{"compound": "alpha-SnO", "space_group": "P4/nmm, tetragonal", "system": "-1.2% [110] uniaxial strain", "method": "r²SCAN+D3(BJ)", "mean ε_trans [%]": 0.216}
{"compound": "Rh3Zn2As", "space_group": "P-3m1, trigonal", "system": "fixed Rh3Zn2Sb cell", "method": "rSCAN", "DOS near EF (about ±0.2 eV) [states/eV per atom]": 0.395}
{"compound": "In3Al3P2As4", "space_group": "P3m1, trigonal", "system": "biaxial ε∥ = +1.5%, (0001) plane", "method": "r²SCAN", "calculated minimum direct band gap [eV]": 1.015}
{"compound": "Hf5Ru3", "space_group": "P4/mmm, tetragonal", "method": "HISS", "remark": "without LO-TO splitting", "highest Γ-point phonon frequency [1/cm]": 222}
{"compound": "Ca4NiAg3", "space_group": "Pmm2", "method": "PET-OMat-S (machine-learned potential)", "G_Hill [GPa]": 16.71, "aggregate Young's modulus Y (VRH) [GPa]": 43.54, "Poisson's ratio from the Hill-averaged bulk and shear moduli": 0.303, "longitudinal wave velocity of the polycrystalline aggregate [km s⁻¹]": 3.684, "vt (polycrystal) [km s⁻¹]": 1.960, "Debye temperature derived from elastic moduli [K]": 220.4}
{"compound": "TiRh4In3", "space_group": "I4/mmm, tetragonal", "method": "MACE-MPA-0 (machine-learned potential)", "remark": "doubtful: it relaxed to a cell whose proportions differ from the given one's by over 8%", "bulk modulus B0 [GPa]": 128}
{"compound": "TaWCoAl6", "space_group": "P2, monoclinic", "method": "EAM (force field)", "remark": "without LO-TO splitting", "highest Γ-point phonon frequency [1/cm]": 295}
{"compound": "ordered Ta0.25Nb0.75B", "space_group": "Pm-3m, cubic", "system": "+0.8% [110] uniaxial strain", "method": "PBEsol", "mean atomic volume [Å³/atom]": 12}
{"compound": "Bi2Te3", "space_group": "P-3m1, trigonal", "method": "rev-vdW-DF2", "calculated minimum direct band gap [eV]": 0.529, "lab value": "Bi2Te3 (R-3m): smallest direct gap = 0.18 eV"}
{"compound": "laitakarite (Bi4Se3)", "system": "+2.4% [0001] uniaxial strain", "method": "PET-OMat-S+D3(BJ) (machine-learned potential)", "mean atomic volume [Å³/atom]": 30, "lab value": "unstrained Bi4Se3 (R-3m): volume = 30.08 Å³/atom (diffraction)"}
{"compound": "Ti2MnCdC", "space_group": "I4/mmm, tetragonal", "system": "fixed Sc2MnCdC cell", "method": "LDA", "net magnetization [μB/atom]": 0.0}
{"compound": "MnFe2In3", "space_group": "Cmmm, orthorhombic", "method": "PBEsol", "enthalpy of formation [eV atom⁻¹]": 0.3}
{"compound": "Ba2LaTaO6", "space_group": "R-3, rhombohedral", "method": "HSE06", "calculated minimum direct band gap [eV]": 5.268}
{"compound": "Ag3AuO6", "space_group": "P1, triclinic", "method": "r²SCAN", "unit cell dimension a [Å]": 3.740, "lattice constant b [Å]": 5.546, "cell parameter along the c axis [Å]": 6.715, "density ρ [g cm⁻³]": 8.050, "mean nearest-neighbour distance [Å]": 1.981}
{"compound": "VNbTaO6", "space_group": "P4_2nm, tetragonal", "method": "r²SCAN", "remark": "not the ground state", "enthalpy of formation [eV atom⁻¹]": -2.9}
{"compound": "AlGeP", "space_group": "P3m1, trigonal", "method": "PBEsol", "elastic stiffness c13 [GPa]": 38.80, "elastic stiffness c33 [GPa]": 161.6, "elastic stiffness c44 [GPa]": 40.48, "50th-percentile optical transition energy [eV]": 4.022, "Poisson's ratio from the Hill-averaged bulk and shear moduli": 0.254, "Vickers hardness (empirical model) [GPa]": 7.082}
{"compound": "AmI2", "space_group": "P2_1/c, monoclinic", "method": "HSE06", "calculated band gap Eg [eV]": 1.8}
{"compound": "TiFe3Al2", "space_group": "P4/mmm", "system": "-1.2% biaxial strain in the (001) plane", "method": "PBEsol", "DOS near EF (about ±0.2 eV) [states/eV per atom]": 0.979, "spin polarization around the Fermi energy [%]": -50.24, "largest local magnetic moment (spin contribution) [μB]": 0.933, "E_MCA (positive: easy axis, negative: easy plane) [meV/atom]": 0.005, "uniaxial magnetocrystalline anisotropy constant Ku (positive for easy axis) [MJ/m³]": 0.066, "orbital contribution to the magnetic moment of the most magnetic element [μB]": 0.029}
{"compound": "InScZnO4", "space_group": "R3m, rhombohedral", "method": "PBEsol", "harmonic mean of the directional hole effective masses [m₀]": 1.905}
{"compound": "Mo3S4Se2", "space_group": "Cm", "system": "at 2 GPa", "method": "HSE06+D3", "calculated band gap Eg [eV]": 1.3}
{"compound": "InSbF6", "space_group": "R-3, rhombohedral", "method": "SevenNet-l3i5 (machine-learned potential)", "min. optical phonon freq. at Γ (imag. as negative) [1/cm]": -26.46}
{"compound": "Nb3Ru4In", "space_group": "R-3m, rhombohedral", "system": "biaxial ε∥ = -0.75%, (0001) plane", "method": "PBEsol", "mean atomic volume [Å³/atom]": 15}
{"compound": "Sn3Si2", "space_group": "R3m", "system": "-0.8% uniaxial strain along [11-20]", "method": "r²SCAN", "mean ε_trans [%]": 0.225}
{"compound": "CS14", "space_group": "R-3m, rhombohedral", "system": "P = 3 GPa", "method": "LDA", "harmonic mean of the directional hole effective masses [m₀]": 1.274}
{"compound": "FrKMnF5", "space_group": "Pmmm, orthorhombic", "method": "PBEsol", "vt (polycrystal) [km s⁻¹]": 1.452, "Debye temperature derived from elastic moduli [K]": 179.9}
{"compound": "Ag", "space_group": "Im-3m", "system": "at 10 GPa", "method": "r²SCAN", "unit cell dimension a [Å]": 3.182, "density ρ [g cm⁻³]": 11.12, "mean nearest-neighbour distance [Å]": 2.756, "shortest bond length from Ag to its first coordination sphere [Å]": 2.756, "maximum distance from Ag to its first-shell neighbors [Å]": 2.756, "volumetric change [%]": -7.641, "lab value": "Ag (Fm-3m) at ambient pressure: density = 10.5 g/cm³ (bulk)"}
{"compound": "Xe", "space_group": "Im-3m, cubic", "system": "P = 3 GPa", "method": "HSE06+BSE", "binding energy of the lowest Q = 0 exciton [eV]": 0.692, "lowest bright exciton energy [eV]": 6.897, "n_BSE(589 nm)": 1.839, "lab value": "Xe (solid, Fm-3m) at ambient pressure: exciton binding energy = 1 eV (Frenkel exciton, gap minus lowest exciton energy), refractive index = 1.49 (40 K)"}
{"compound": "In3Al2P2Sb3", "space_group": "R3m", "system": "+1.2% uniaxial strain along [1-100]", "method": "r²SCAN", "unit cell dimension a [Å]": 4.381, "cell parameter along the c axis [Å]": 53.05, "density ρ [g cm⁻³]": 4.702, "mean nearest-neighbour distance [Å]": 2.589, "shortest bond length from Al to its first coordination sphere [Å]": 2.362, "maximum distance from Al to its first-shell neighbors [Å]": 2.679}
{"compound": "CeSn", "space_group": "Pm-3m, cubic", "method": "PBEsol", "density ρ [g cm⁻³]": 7.880, "mean nearest-neighbour distance [Å]": 3.284, "unit cell dimension a [Å]": 3.792, "minimum nearest-neighbour distance for Sn [Å]": 3.284}
{"compound": "SbOBr", "space_group": "P4/nmm, tetragonal", "system": "(001)-plane biaxial strain: +4.5%, cell clamped out of plane", "method": "HSE06+D3", "calculated minimum direct band gap [eV]": 2.657, "harmonic mean of the directional hole effective masses [m₀]": 0.860, "elastic strain energy [meV/atom]": 41.62, "average in-plane stress (tensile positive) [GPa]": 6.679}
{"compound": "Hf3TaN", "space_group": "Pm-3m, cubic", "method": "PET-OMat-S (machine-learned potential)", "longitudinal wave velocity of the polycrystalline aggregate [km s⁻¹]": 4.600, "vt (polycrystal) [km s⁻¹]": 2.612, "Debye temperature derived from elastic moduli [K]": 332.4}
{"compound": "MnFe6", "space_group": "C2/m, monoclinic", "method": "PBEsol", "remark": "not the ground state; doubtful", "shortest bond length from Fe to its first coordination sphere [Å]": 2.402, "maximum distance from Fe to its first-shell neighbors [Å]": 2.428}